PBEsol gives Ti2CO (space group P-3m1) (at the lattice parameters of Ti2CN) a calculated band gap of 0.00 eV.

HSE06 predicts that GeSiO4 (space group Pmmm) has a calculated band gap of 5.22 eV.

As measured, unstrained LaO (NaCl type, Fm-3m) has a band gap of 0 eV (metallic, no gap). PBEsol gives rock-salt LaO (biaxially strained by +3% in the (001) plane) a calculated band gap of 0.00 eV.

RS-DDH predicts that K2Pt3Se4 (space group Fmmm) has a calculated band gap of 1.92 eV.

LDA gives Hg3Zn3S5Se (space group P3m1) (at the lattice parameters of Cd3Zn3S5Se) a calculated band gap of 0.15 eV.

evGW0@r2SCAN predicts that W2Se3Te (space group P3m1) (biaxially strained by -1.5% in the (0001) plane) has a calculated band gap of 1.35 eV.

HSE06 gives Mg2CdZnO4 (space group P4mm) (biaxially strained by -4.5% in the (001) plane) a calculated band gap of 1.70 eV.

PBEsol gives TiSnO4 (space group I-4m2) (biaxially strained by +3% in the (001) plane) a calculated band gap of 2.19 eV.

LDA gives WRu3 (space group Pmm2) a calculated band gap of 0.00 eV.

DD-r2SCANH predicts that MgHgS2 (space group P-4m2) has a calculated band gap of 2.41 eV.

PBEsol predicts that BaScAgSe3 (space group Cmcm) (at the lattice parameters of BaYAgSe3) has a calculated band gap of 0.91 eV.

HSE06 gives MgZnSeS (space group P1) (biaxially strained by -2.4% in the (001) plane) a calculated band gap of 2.87 eV.

HSE06 gives Hf2CrN3 (space group Immm) (ε_biax = +1.5% in the (001) plane, all other strains zero) a calculated band gap of 0.00 eV.

optB88-vdW gives SnGeSSe3 (space group P3m1) (remark: doubtful: the gap is so narrow that the bands may be crossed or inverted) a calculated band gap of 0.03 eV.

AK13 predicts that AlSiP (space group Cm) has a calculated band gap of 2.22 eV.

HSE06 predicts that MgIn2SnN4 (space group I-42m) (at the lattice parameters of MgGa2SnN4) has a calculated band gap of 1.93 eV.

rSCAN gives RbKCa2P2 (space group P4mm) (on the lattice of RbKCa2As2) a calculated band gap of 1.74 eV.

HSE03 gives Mg2LaPd2 (space group Fmmm) a calculated band gap of 0.00 eV.

HSE06 predicts that KTlI2 (space group R3m) (+4.5% strain applied along the [11-20] axis) has a calculated band gap of 3.56 eV.

HSE06 predicts that MgCd2Zn2O5 (space group R3m) has a calculated band gap of 1.76 eV.

HSE06 gives Pb3ZnSnTe5 (space group R3m) (at the lattice parameters of Pb3CdSnTe5) a calculated band gap of 0.25 eV.

AM05 predicts that Pb3S2Se (space group C2/c) has a calculated band gap of 0.39 eV.

HSE06 predicts that La2Ir2Ag (space group Immm) has a calculated band gap of 0.00 eV.

When unstrained ZrO2 (tetragonal, P42/nmc) is measured, the band gap is 5.8 eV. HSE12 gives t-ZrO2 (+2% strain applied along the [100] axis) a calculated band gap of 6.12 eV.

DD-RSH-CAM predicts that Cd3Nb2O8 (space group C2/m) has a calculated band gap of 5.95 eV.

DD-r2SCANH gives Cs3KH4 (space group Pm-3m) a calculated band gap of 4.01 eV.

TM gives Cd2HgMnS4 (space group R3m) (remark: not the ground state; doubtful: so small a gap may close between the k-points) a calculated band gap of 0.06 eV.

Measurements on CuGaO2 (R-3m) find a band gap of 2.55 eV (powder, optical absorption). B1WC predicts that delafossite CuGaO2 (space group R-3m) has a calculated band gap of 2.30 eV.

PBEsol gives Sr2CuSi (space group Amm2) a calculated band gap of 0.00 eV.

LDA predicts that HfZrS4 (space group P2/m) (ε = -3% along [010], all other strain components zero) has a calculated band gap of 0.55 eV.

SG4 gives BaAuBSe3 (space group C2/m) (at 6 GPa) (remark: doubtful: the gap is so narrow that the bands may be crossed or inverted) a calculated band gap of 0.10 eV.

PBEsol gives Hg3STe2 (space group P63mc) a calculated band gap of 0.00 eV.